Simulation summary

SnTe5 in Cmcm was studied in PET-MAD-S 1.6 (machine-learned potential) (remark: doubtful: it includes the strain energy of another functional's geometry), where its formation enthalpy equals 0.08 eV atom⁻¹.
Within r2SCAN, Ba2NF in P-3m1 is found to have a mass density of 5.760 g/cc, an average nearest-neighbor distance of 2.765 Å, a lattice parameter a of 3.868 Å, a c of 6.845 Å and a mean distance d_avg of the 6 nearest atoms from the Ba site of 2.817 Å.
Within GW (G0W0 from PBE), MgO in Fm-3m is found to have a calculated electronic band gap of 6.88 eV. As measured, it has a band gap of 7.8 eV (magnesia).
Within PBEsol, HfPtSi in F-43m (on the lattice of TiPtSi) is found to have a calculated electronic band gap of 1.52 eV.
Within PBE, Ga3AlAs4 in Cm is found to have a harmonic average of the effective mass of holes over crystal directions of 0.126 m_0.
OsO3 in Pm-3m was studied in LAK, where its average volume per atom equals 13.4 A^3/atom.
defect pyrochlore CsW2O6 was studied in PET-OMat-S (machine-learned potential), where its average volume per atom equals 16.1 A^3/atom.
Within SCAN, cubic BAs (ε_biax = -0.5% in the (001) plane) is found to have an average volume per atom of 13.5 A^3/atom. Experimentally, unstrained BAs (F-43m) has a volume of 13.63 Å³/atom (diffraction).